Formula	Space group	System	Method	Volume in PBEsol [Å³ per atom]	Formation energy in PBEsol [eV per atom]	experimental value
Rh3LaB2	P6/mmm, no. 191	compare: mixture	DFT (PBEsol)	13.35	-0.699	volume 13.63 Å³/atom (diffraction)
β-lithium nitride	P6_3/mmc, no. 194	compare: structure	DFT (PBEsol)	8.41	-0.406	Li3N (P6/mmm): volume 11.36 Å³/atom (diffraction), formation enthalpy -165 kJ/mol (298 K)
Cu4Y3Si4	Immm, no. 71	compare: mixture	DFT (PBEsol)	16.31	-0.705	-
rock-salt HfN	Fm-3m	compare: structure	DFT (PBEsol)	11.40	-1.875	volume 11.53 Å³/atom (diffraction), formation enthalpy -88.2 kcal/mol, or -1.91 eV/atom (B1, 298 K)